compound, space group, case, observed, theory, atomic volume [Å³ per atom]
AgCu₂SbTe₄, I4̄2m, -0.75% equibiaxial strain in (110), -, MACE-MPA-0 (machine-learned potential), 30.2
periclase (MgO), -, -, "volume = 9.35 Å³/atom (300 K, diffraction)", DFT (LDA), 9.0
Cs₂CaMgI₂Br₄, I4/mmm, -, -, DFT-PBEsol, 35.9
BiSbSe3, R3m, at 3 GPa, -, r2SCAN+D3(BJ), 26.2
MgZrZn, P4/nmm, -, -, BEEF-vdW, 20.0
zinc-blende InP, F-43m, -2% biaxial strain in the (110) plane, unstrained InP (F-43m): volume = 25.03 Å³/atom (diffraction), Vashishta (force field), 24.7
In₄SnPb₃, C222, -, -, DFT-r2SCAN, 28.5
ZrMoNi₂Ge₄, P4mm, -, -, DFT-r2SCAN, 15.1